DFT results

GeZr2TiO8 [C2/m] by MACE-MPA-0 (machine-learned potential) => formation enthalpy -2.92 eV per atom
Ca3ZnO4 [P-6m2] by MACE-MPA-0 (machine-learned potential) => lowest q = 0 optical phonon frequency ν_opt (minus sign if imaginary) 93.90 cm^-1
Hf2TiWO8 [Pmmm], +2.4% uniaxial strain along [100] by HSE => magnetization M 0.17 μ_B/atom
potassium tantalum oxide (KTaO3) [Pm-3m], at 4 GPa by GGA-PBE => atomic volume 12.8 A^3/atom [expt.: KTaO3 (Pm-3m) at ambient pressure: volume 12.69 Å³/atom (298 K, diffraction)]
caesium hexachlorogermanate (Cs2GeCl6) [Fm-3m], -1.5% biaxial strain in the (001) plane by PET-MAD-S 1.6 (machine-learned potential) => E(ε) − E(0) 1.010 meV/atom, average of the two in-plane principal stresses (tension taken as positive) -0.320 GPa
Mg3AsH3 [Pm-3m], on the lattice of Mg3PH3 by GGA-PBEsol => ⟨dNN⟩ 2.394 Å, mean bond length between the As site and its 6 nearest neighbours 2.394 Å
IrPt2NiSi4 [Pm], -4.5% biaxial strain in the (001) plane, other dimensions held by GGA-PBE => computed E_gap 0.00 eV
SbTaBi2Cl2 [P-6m2] by vdW-DF-cx => computed E_gap 0.00 eV
wurtzite GaN [P63mc] by GGA-PBE => elastic stiffness coefficient c33 353.6 GPa, elastic stiffness coefficient c44 89.24 GPa, polycrystalline Poisson's ratio ν (Hill average) 0.246, empirically estimated Vickers hardness 15.77 GPa, vL (polycrystal) 7.240 km/s, speed of sound (shear waves, polycrystal) 4.204 km/s [expt.: C33 398 GPa (wurtzite), C44 98 GPa (wurtzite, single crystal, 303 K, resonant ultrasound spectroscopy with laser-Doppler interferometry), Poisson's ratio 0.183 (298 K), Vickers hardness 12 GPa (295 K), longitudinal speed of sound 7.8 km/s (from the single-crystal elastic constants), transverse speed of sound 4.44 km/s (from the single-crystal elastic constants)]
PbSi [F-43m] by PET-OMat-S (machine-learned potential) => atomic volume 31.2 A^3/atom
Zn5S4Se [I-4m2], +2.4% biaxial strain in the (001) plane, other dimensions held by r²SCAN => hole effective mass (harmonic mean over directions) 0.385 m0, E(ε) − E(0) 10.96 meV/atom, average of the two in-plane principal stresses (tension taken as positive) 3.587 GPa
2H-copper scandium oxide [P6_3/mmc], -3% biaxial strain in the (0001) plane by GGA-PBEsol => E(ε) − E(0) 18.60 meV/atom
Pb2SnTiO6 [P4mm], +1.2% uniaxial strain along [110] by GGA-PBE => conduction-band effective mass 0.54 m0
GeSi5 [P3m1] by PET-OMat-S (machine-learned potential) => Hill-averaged shear modulus GH 57.99 GPa, modulus of elasticity (Hill average) 140.9 GPa, elastic stiffness coefficient c11 168.2 GPa, elastic stiffness coefficient c12 44.71 GPa, elastic stiffness coefficient c13 35.04 GPa, elastic stiffness coefficient c33 175.9 GPa
RuCo [C2/m], +2.25% uniaxial strain along [010], other dimensions held by GGA-PBE => magnetization M 0.55 μ_B/atom
Hg4PTe2Br [Pmm2] by PET-MAD-S 1.6 (machine-learned potential) (remark: without LO-TO splitting) => highest Γ-point phonon frequency 317 cm^-1
Cd5HgSe5Te [P3m1] by GGA-PBEsol => formation enthalpy -0.46 eV per atom
BST 50/50 (BaSrTi2O6) [I4mm], +2% biaxial strain in the (100) plane, other dimensions held by GGA-PBEsol => computed E_gap 1.76 eV [expt.: Ba0.5Sr0.5TiO3 (alloy, Pm-3m): optical gap 3.05 eV (film, spin-coated at 5500 rpm on Si, annealed at 850 C, Tauc plot from reflectance)]
WMoS4 [P-6m2] by HSE06@PBE => computed E_gap 1.39 eV [expt.: WMoS4 (alloy, P63/mmc): band gap 1.4 eV (photoluminescence at ambient conditions)]
Hf2CSi [Pmmn], at 6 GPa by r²SCAN => atomic volume 15.1 A^3/atom
zincblende indium monobismuthide by GGA-PBE => atomic volume 40.2 A^3/atom [expt.: InBi (P4/nmm): volume 29.88 Å³/atom (diffraction)]
Mg2STe [R3m] by GGA-PBEsol => Hill-averaged shear modulus GH 14.39 GPa, modulus of elasticity (Hill average) 38.93 GPa, elastic stiffness coefficient c11 68.26 GPa, elastic stiffness coefficient c12 32.99 GPa, elastic stiffness coefficient c13 29.65 GPa
TiNbCo4Al2 [P4/mmm] by GGA-PBE => density of states within about 0.2 eV of the Fermi energy 0.442 states/eV per atom, electron spin polarization in an energy window around EF 93.74 %, maximum local spin moment 0.830 μB
ilmenite-type MnNiO3 by SevenNet-0 (machine-learned potential) => elastic stiffness coefficient c44 62.98 GPa, polycrystalline Poisson's ratio ν (Hill average) 0.316, vL (polycrystal) 6.500 km/s, speed of sound (shear waves, polycrystal) 3.371 km/s, Debye temperature ΘD from the average sound velocity 522.6 K
YLu2AlN4 [R3m] by GGA-PBE (remark: doubtful: the gap is so narrow that the bands may be inverted) => hole effective mass (harmonic mean over directions) 0.373 m0
Cd2HgZnS4 [P3m1], P3m1 order with 30% unlike pairs by PBE+D3 (remark: doubtful: it includes the strain energy of another functional's geometry) => ΔE relative to the P3m1 ordered structure (40% unlike pairs) -1.028 meV/atom
tungsten monophosphide (WP) [I4_1md] by RPBE => density of states within about 0.2 eV of the Fermi energy 0.528 states/eV per atom, average Fermi velocity 4.769 10⁵ m/s
hafnium zirconate (HfZrO4) [Pc], -0.8% biaxial strain in the (001) plane by r²SCAN => hole effective mass (harmonic mean over directions) 1.922 m0, E(ε) − E(0) 2.217 meV/atom, average of the two in-plane principal stresses (tension taken as positive) -3.604 GPa
Cu4PdNiSn2 [Pmm2], -1% biaxial strain in the (001) plane by MACE-MPA-0 (machine-learned potential) => atomic volume 14.3 A^3/atom
Cu3CrMn2O6 [C2/m] by PBE+U => lattice parameter a 5.523 Å, lattice parameter b 9.028 Å, cell length c 5.952 Å, ∠(a, c) of the conventional cell 105.8 degrees
HgGeN2 [P3m1], on the lattice of CdGeN2 by GGA-PBE => density of states within about 0.2 eV of the Fermi energy 0.140 states/eV per atom, average Fermi velocity 1.792 10⁵ m/s
LaBiFe2O6 [R3], no spin by r²SCAN => computed E_gap 0.00 eV [expt.: LaBiFe2O6 (orthorhombic perovskite, Pnma): band gap 2.17 eV (ceramic, UV-Vis-NIR diffuse reflectance)]